Q: What does PBEsol give for CsInTe3 [P21/c]?
A: The calculated smallest direct gap is 1.077 eV.

Q: What does LDA give for Mg2ZnCl6 [C2/m] ((100) biaxial strain, ε = +2%)?
A: The volume per atom is 21.1 A^3/atom.

Task: estimate the PET-OMat-S (machine-learned potential) result for CdZnO2 [R3m] ((0001) biaxial strain, ε = -1%).
Answer: strain energy per atom 1.447 meV per atom and half-trace of the in-plane stress tensor (compression negative) -1.587 GPa

Q: What does GFN1-xTB (tight binding) give for NbWSSe3 [P3m1] ((0001) biaxial strain, ε = -1%)?
A: The volume per atom is 17.6 A^3/atom.

Task: estimate the LDA result for cubic Sr2ZnMoO6 (+2% [001] uniaxial strain).
Answer: strain energy per atom 2.357 meV per atom and uniaxial stress (tension positive) 3.220 GPa

Task: estimate the PBEsol result for a freestanding sheet of SnHgSeTe (biaxial strain ε∥ = +0.75%).
Answer: calculated band gap 0.16 eV

Q: What does rVV10 give for WRe3O12 [Pmm2] (+1.6% axial strain along [100] at fixed cross-section)?
A: The mean distance to the closest neighbouring atom is 1.826 Å, the minimum distance from W to its nearest neighbors is 1.713 Å and the longest W–neighbour distance in the first coordination sphere is 1.999 Å.

Task: estimate the r²SCAN result for Nb2WTiO8 [Pm] ((001) biaxial strain, ε∥ = +1.6%, ε⊥ = 0).
Answer: near-Fermi-level density of states (DOS, window half-width ≈ 0.4 eV) 0.483 states/eV per atom and half-trace of the in-plane stress tensor (compression negative) 8.108 GPa

Task: estimate the PBEsol result for WMoSi4 [P2] (+3% [100] uniaxial strain).
Answer: calculated band gap 0.00 eV

Task: estimate the MACE-MPA-0 (machine-learned potential) result for WNb3C2N2 [Pm].
Answer: min. optical phonon freq. at Γ (imag. as negative) 130.8 1/cm

Q: What does PBE give for Al12As9SbP2 [Pm]?
A: The calculated smallest direct gap is 1.302 eV.

Q: What does WC give for NbW3Mo2 [Amm2] (+2.25% uniaxial strain along [010]) (remark: doubtful: the k-mesh, or the interpolation on it, may be too coarse)?
A: The near-Fermi-level density of states (DOS, window half-width ≈ 0.2 eV) is 0.452 states/eV per atom.

Task: estimate the PBEsol result for Li2MnSiO4 [Fmm2] ((100) biaxial strain, ε = -1%).
Answer: longest O–neighbour distance in the first coordination sphere 1.650 Å and lattice strain Δd/d0 of the (100) planes 0.754 %

Task: estimate the PET-OMat-S (machine-learned potential) result for LaY3Al8 [I-42d].
Answer: bulk modulus B 72 GPa

Q: What does LDA give for InAlS3 [R32]?
A: The calculated band gap is 1.45 eV.

Task: estimate the rev-vdW-DF2 result for Mn2SeTe [P-6m2] (remark: doubtful).
Answer: near-Fermi-level density of states (DOS, window half-width ≈ 0.2 eV) 0.124 states/eV per atom

Task: estimate the PBE result for LiCd [Pm-3m] (at 1 GPa).
Answer: near-Fermi-level density of states (DOS, window half-width ≈ 0.2 eV) 0.328 states/eV per atom, ⟨vF⟩ 11.28 10⁵ m/s, VRH shear modulus G 19.06 GPa, aggregate Young's modulus Y (VRH) 48.36 GPa, second-order elastic constant C11 44.65 GPa and second-order elastic constant C12 30.03 GPa

Task: estimate the PET-OMat-S (machine-learned potential) result for ErS2 [P4/nmm].
Answer: ΔEf -1.65 eV/atom

Task: estimate the HSE06@PBE result for InGaP2 [P3m1] (-1% uniaxial strain along [0001]).
Answer: calculated band gap 1.44 eV
In the lab, unstrained InGaP2 (alloy, F-43m) shows a band gap of 1.9 eV (295 K).

Task: estimate the HSE06@PBE result for a sheet of GeS (-1.5% uniaxial strain along a shortest lattice vector).
Answer: calculated smallest direct gap 2.565 eV

Task: estimate the PET-OMat-S (machine-learned potential) result for InFeO3 [Pm-3m].
Answer: volume per atom 11.6 A^3/atom
When InFeO3 (P63/mmc) is measured, the volume is 11.67 Å³/atom (296 K, diffraction).

Task: estimate the r²SCAN+D3(BJ) result for Sb2Te3 [R-3m].
Answer: volume per atom 32.7 A^3/atom
When it is measured, the volume is 31.97 Å³/atom (302 K, diffraction).

Task: estimate the rev-vdW-DF2 result for HfSSe [P3m1] (+0.75% [1-100] uniaxial strain).
Answer: min. optical phonon freq. at Γ (imag. as negative) 99.87 1/cm

Q: What does PBEsol give for SnSi3O8 [C2/m]?
A: The electron band mass is 0.37 m_e.

Q: What does PBE give for SrPbHf2O6 [Pmm2]?
A: The electron band mass is 1.10 m_e.

Q: What does PBE give for Co3NiTe4 [P2/m] (same cell size and shape as Co3PdTe4)?
A: The near-Fermi-level density of states (DOS, window half-width ≈ 0.2 eV) is 0.881 states/eV per atom, the degree of spin polarisation around EF is -7.63 % and the maximum site-projected spin moment is 0.883 μB.

Q: What does LDA give for zincblende BaS?
A: The volume per atom is 40.5 A^3/atom.
Measurements on BaS (Fm-3m) find a volume of 32.58 Å³/atom (diffraction).

Task: estimate the PBE result for MnVC2 [Amm2].
Answer: net magnetic moment μ 0.17 μB/atom

Task: estimate the rSCAN result for MgLu2O4 [I4/mmm] (remark: doubtful).
Answer: electron band mass 0.51 m_e

Q: What does PBEsol give for spinel CdY2S4 [Fd-3m]?
A: The min. optical phonon freq. at Γ (imag. as negative) is 53.12 1/cm and the birefringence (ne − no) is 0.000.

Q: What does PBE+U give for CoCrSbO6 [P4_2nm]?
A: The volume per atom is 10.7 A^3/atom.

Q: What does PBE+D3(BJ) give for Mo4SSe7 [P3m1] ((0001) biaxial strain, ε∥ = -1.5%, ε⊥ = 0)?
A: The mean distance to the closest neighbouring atom is 2.497 Å, the minimum distance from Mo to its nearest neighbors is 2.404 Å and the longest Mo–neighbour distance in the first coordination sphere is 2.523 Å.